DFT results

cubic Ca2NH in Fd-3m, No. 227; r2SCAN meta-GGA; volume: 15.9 Å^3/atom; vs lab value: volume 16.28 Å³/atom (293 K, diffraction)